r2SCAN gives lead incorporated on the gallium sublattice in ordered Ba0.5Sr0.5Ga2O4 (Imm2) (1 of 8 replaced) a unit cell dimension a of 8.402 Å, a unit-cell edge length b of 9.429 Å, a cell length c of 5.364 Å, a ⟨dNN⟩ (dopant site, 4-fold coordination) of 2.187 Å and a volume change per atom of 3.456 %.
HSE06 gives gallium incorporated on the silver sublattice in AgNCO (R-3) (1 of 6 replaced) a unit cell dimension a of 16.83 Å, a cell length c of 5.783 Å, a ⟨dNN⟩ (dopant site, 2-fold coordination) of 2.252 Å and a volume change per atom of 8.506 %.
HSE06 gives ordered K0.5Na0.5GeAs (P3m1) a unit cell dimension a of 3.823 Å, a cell length c of 12.04 Å, a density ρ of 3.892 g/cm^3, a mean nearest-neighbour (NN) spacing of 2.750 Å and a closest atom–atom distance of 2.518 Å.
HSE06 predicts that Al2GaP3 (C222_1) has a unit cell dimension a of 5.472 Å, a unit-cell edge length b of 16.42 Å, a cell length c of 5.474 Å, a density ρ of 2.925 g/cm^3, a mean nearest-neighbour (NN) spacing of 2.369 Å and a closest atom–atom distance of 2.369 Å.
PBEsol predicts that indium incorporated on the germanium sublattice in Pd2CeGe2 (I4/mmm) (with 25% indium) has a unit cell dimension a of 4.392 Å, a cell length c of 9.985 Å, a ⟨dNN⟩ (dopant site, 5-fold coordination) of 2.639 Å and a volume change per atom of 5.645 %.
r2SCAN gives lead incorporated on the magnesium sublattice (13-fold site) in GaMg2 (P-62m) (1 of 18 replaced) a unit cell dimension a of 7.784 Å, a cell length c of 3.444 Å, a ⟨dNN⟩ (dopant site, 13-fold coordination) of 3.206 Å and a volume change per atom of 2.308 %.
r2SCAN predicts that barium incorporated on the strontium sublattice in scheelite-type strontium molybdate(VI) (I4_1/a) (1 of 8 replaced) has a unit cell dimension a of 5.439 Å, a cell length c of 12.08 Å, a ⟨dNN⟩ (dopant site, 8-fold coordination) of 2.701 Å and a volume change per atom of 1.839 %.
Experiment gives ScSi (Cmcm) a = 3.988, b = 9.882, c = 3.659 Å (powder, experimental cell quoted from ICSD 42946, on the paper's own axes). r2SCAN gives CrB-type ScSi (Cmcm) a unit cell dimension a of 3.995 Å, a unit-cell edge length b of 9.894 Å and a cell length c of 3.660 Å.
r2SCAN gives AlGaNAs (P222_1) a unit cell dimension a of 5.030 Å, a unit-cell edge length b of 5.041 Å, a cell length c of 5.064 Å, a density ρ of 4.801 g/cm^3, a mean nearest-neighbour (NN) spacing of 2.097 Å and a closest atom–atom distance of 1.967 Å.
HSE06 predicts that AlYO2S (P4mm) has a unit cell dimension a of 3.643 Å and a cell length c of 5.468 Å.
r2SCAN predicts that manganese incorporated on the lithium sublattice in layered lithium niobite (with 12.5% manganese) has a unit cell dimension a of 2.909 Å, a cell length c of 10.58 Å, a ⟨dNN⟩ (dopant site, 6-fold coordination) of 2.143 Å and a volume change per atom of 1.786 %.
r2SCAN gives NbCu3S3Se (R3m) a unit cell dimension a of 7.885 Å and a cell length c of 9.411 Å.